Simulation summary

HfTiPtSe₆ (#156), biaxially strained by +4.5% in the (0001) plane | PBE+D3(BJ) | lattice parameter a 3.825 angstrom | c 16.39 angstrom | density 7.159 g/cc | mean NN distance 2.614 angstrom | d_min(Pt–first shell) 2.536 angstrom | d_max from Pt to its first coordination shell 2.537 angstrom
Hf5AlSiC3 (R3m) | SevenNet-0 (machine-learned potential) | stiffness matrix element C44 75.68 GPa | Poisson's ratio (Voigt–Reuss–Hill average) 0.306 | aggregate compressional wave velocity V_P 4.924 km s⁻¹ | polycrystalline transverse sound velocity 2.601 km s⁻¹ | Debye temperature Θ_D from the average sound velocity 346.8 K
ordered MoS₁.₂₅Se₀.₇₅ (#156), +2% (0001) biaxial strain, out-of-plane dimension fixed | rev-vdW-DF2 | calculated VBM–CBM gap 0.00 eV
zinc-blende ZnO, shear strain of +5.4% between the [001] and [110] directions | PBE+D4+U | calculated VBM–CBM gap 1.30 eV; vs experimental value: unstrained ZnO (zinc blende, F-43m): band gap 3.27 eV
Sb₂Te₃, ultrathin sheet | GGA-PBE | mean NN distance 3.054 angstrom | vertical distance between the top and bottom atoms 7.405 angstrom | lattice parameter a 4.316 angstrom | mean Sb-site bond distance (CN = 6) 3.107 angstrom
CuZnSe₂ (#160), biaxially strained by -2% in the (0001) plane | r²SCAN | lattice parameter a 3.837 angstrom | c 19.71 angstrom | density 5.687 g/cc | mean NN distance 2.379 angstrom | d_min(Cu–first shell) 2.358 angstrom | d_max from Cu to its first coordination shell 2.396 angstrom
Bi₄SbO₄Br (#12) | MACE-MPA-0 (machine-learned potential) | enthalpy of formation -1.01 eV/atom
GaAs (#194) | PBE+D3(BJ) | average volume per atom 19.0 A^3/atom; vs experimental value: GaAs (F-43m): volume 22.59 Å³/atom (diffraction)
Cs₂NaAlCl₆ (#225), biaxially strained by -1% in the (001) plane | SevenNet-l3i5 (machine-learned potential) | average volume per atom 28.3 A^3/atom
WNbS₂Te₂ (#156), -3% strain along [112̄0], no Poisson relaxation | rVV10 | electronic DOS g(E_F) 0.883 states/eV per atom | strain energy 9.435 meV/atom | axial stress under uniaxial loading (tensile positive) -4.374 GPa
WMo3S3Se5 (P3m1), -2.4% biaxial strain in the (0001) plane | GFN1-xTB (tight binding) (remark: doubtful: it relaxed to a cell whose proportions differ from the given one's by over 8%) | average volume per atom 18.0 A^3/atom
ordered Mg₀.₅Zn₀.₅Al₂O₄ (#216), biaxially strained by +3.6% in the (001) plane | HSEsol | calculated lowest direct bandgap 5.867 eV